First-principles data

We ran DFT (r2SCAN) on CaIrIn2 (Cmcm) and found that its 589 nm reflectivity is 52.77 %, its refractive index at 589 nm is 2.414, its extinction coefficient at 589 nm is 2.965, its refractive index at 193 nm is 1.355 and its extinction coefficient at 193 nm is 1.945. When CrNi (Pm-3m) is calculated with DFT (LDA), the maximum spin magnetic moment on a single atom is 1.988 μ_B. When C10H10Cl2CdN6O2 (P-1) is calculated with HSE06+BSE, the binding energy of the lowest Q = 0 exciton is 2.203 eV. When Fe3Ir (P6_3/mmc) (+1.5% biaxial strain in the (0001) plane) is calculated with MACE-MPA-0 (machine-learned potential), the V/N is 12.8 A^3/atom. We ran DFT (PBEsol) on BaPbAl4S8 (P422) and found that its V/N is 23.6 A^3/atom. We ran mBEEF on Mg2ZnSnO4 (C2/m) and found that its theoretical minimum direct energy gap is 1.408 eV. We ran HSEsol on CaLaNi4Ge4 (P4/mmm) and found that its near-Fermi-level density of states (DOS, window half-width ≈ 0.2 eV) is 0.463 states/eV per atom. When rock-salt CdO is calculated with DFT (PBEsol), the V/N is 12.9 A^3/atom. Measurements on it find a volume of 12.94 Å³/atom (diffraction). When TiIrCu4 (F-43m) (+1.2% biaxial strain in the (001) plane) is calculated with PET-OMat-S (machine-learned potential), the V/N is 13.0 A^3/atom. When Sn2As2Se5 (P-3m1) (P-3m1 order with 14% unlike pairs) is calculated with PET-MAD-S 1.6 (machine-learned potential) (remark: doubtful: it includes the strain energy of another functional's geometry), the relative energy vs. the P-3m1 ordering with 29% heteroatomic pairs is -4.588 meV atom⁻¹. When Fe6AlGaSi4 (P6/mmm) is calculated with DFT (PBEsol), the theoretical Eg is 0.00 eV. We ran DFT (PBEsol) on Ti6RuBi (Pm-3) (at 6 GPa) and found that its V/N is 15.9 A^3/atom. We ran hybrid DFT (HSE06) on Zr8Fe3Pt (C222) and found that its near-Fermi-level density of states (DOS, window half-width ≈ 0.4 eV) is 0.620 states/eV per atom. We ran hybrid DFT (HSE06) on Ti2NbSiGe5 (C2) (at 8 GPa) and found that its theoretical Eg is 0.00 eV. We ran hybrid DFT (HSE06) on Ge2BiSbTe6 (Cm) and found that its theoretical Eg is 0.00 eV. We ran rVV10 on WCo7 (Fm-3m) and found that its theoretical Eg is 0.00 eV. We ran PET-MAD-S 1.6+D3(BJ) (machine-learned potential) on C10H8BF2N2 (P-1) and found that its lowest ω_opt(Γ) (< 0 if imaginary) is 34.50 cm⁻¹. We ran hybrid DFT (HSE06) on RhCu3Ag2 (Amm2) and found that its V/N is 14.2 A^3/atom. We ran DFT (PBEsol) on BaSnV2O8 (P-3m1) and found that its K0 is 72 GPa. We ran GAM on RuCo7 (Pmmm) and found that its near-Fermi-level density of states (DOS, window half-width ≈ 0.2 eV) is 1.197 states/eV per atom, its spin polarization near the Fermi level is -63.85 % and its maximum spin magnetic moment on a single atom is 1.915 μ_B. We ran B3PW91 on Hg3S2Se (P6_3mc) (at 2 GPa) and found that its theoretical minimum direct energy gap is 0.292 eV. When Cs3KAg2As2 (Pm) (on the lattice of Cs3KAg2P2) is calculated with DFT (PBEsol), the K0 is 25 GPa. We ran GAM on Sr4Te3 (R-3m) (-1.6% uniaxial strain along [1-100]) and found that its strain energy Es is 1.364 meV atom⁻¹ and its σ (uniaxial, tension positive) is -0.544 GPa. When Ir2CoAl3 (P4/mmm) is calculated with LDA (VWN), the magnetization M is 0.00 μB/atom.